Computed values

Compound	Space group	Case	experimental value	Functional	Calculated E_gap [eV]
MnNiCu2	I4/mmm, No. 139	-	-	HSE	0.00
LaSeO3F	P-1, No. 2	-3% uniaxial strain along [001]	-	HSE	6.02
MgGeTe2	R-3m, No. 166	-	-	DFT-LDA	0.22
AlSiS3	P-31m, No. 162	on the lattice of InSiS3	-	DD-RSH-CAM	3.08
Be2PbSiP4	I-4	-	-	DFT-LDA	0.00
Au2B	P63/mmc, No. 194	-	-	MS-B86bl	0.00
AlBP2	R3m	-	-	DFT-LDA	0.31
Sc2Ni3Pt	R-3m, No. 166	-	-	PBEsol+SOC	0.00
TaW2Mo	C2/m	-	-	HISS	0.00
polar orthorhombic ZrO2	-	-	ZrO2 (phase not stated): band gap = 6.0 eV (298 K)	GGA-PBEsol	3.86
MgZn2O3	P-3m1, No. 164	-	MgZn2O3 (alloy, P63mc): band gap = 3.99 eV (film, optical transmission)	HSE	3.70
PtAu3	C2/m, No. 12	+1.2% biaxial strain in the (001) plane	-	r²SCAN	0.00
InS	R3m, No. 160	-3.6% biaxial strain in the (0001) plane	unstrained InS (β, orthorhombic, Pnnm): band gap = 2.07 eV (indirect)	r2SCAN+D3(BJ)	1.93
HgZnTe2	I-42d, No. 122	at 4.5 GPa	-	GGA-PBEsol	0.42
MgHgS2	R-3m	+1% biaxial strain in the (0001) plane, other dimensions held	-	DD-RSH-CAM	3.02
AgGa4AlSe8	P-42m, No. 111	-	-	HSE	1.47